formula & space group & system & theory & remark & theoretical smallest direct gap [eV] & measured \\
\hline
orthorhombic ordered GeS0.5Se0.5 & Pmn21 & - & rev-vdW-DF2 & - & 1.074 & GeS0.5Se0.5 (alloy, Pnma): smallest direct gap = 1.38 eV (polarised absorption and photoreflectance) \\
Ga2AlBAs4 & P3m1 & -4.5% uniaxial strain along [1-100] & r2SCAN+D3(BJ) & - & 0.182 & - \\
cubic In2Ge2O7 & - & P = 6 GPa & HSE06@PBE & - & 3.319 & In2Ge2O7 (C2/m) at ambient pressure: band gap = 4.43 eV \\
KLiTa2O6 & C2 & -1% biaxial strain in the (010) plane & PBE0@PBE & - & 7.004 & - \\
GaAlAs2 & P3m1 & on the lattice of GaAlP2 & HSE06@PBE & - & 2.346 & - \\
cubic SbF3 & Fm-3m & - & HSE06@PBE & - & 5.261 & - \\
sinoite (Si2N2O) & - & P = 4 GPa & HSE06@PBE & - & 6.816 & - \\
SnSb2Te4 & - & sheet & HSE06 & doubtful & 1.000 & - \\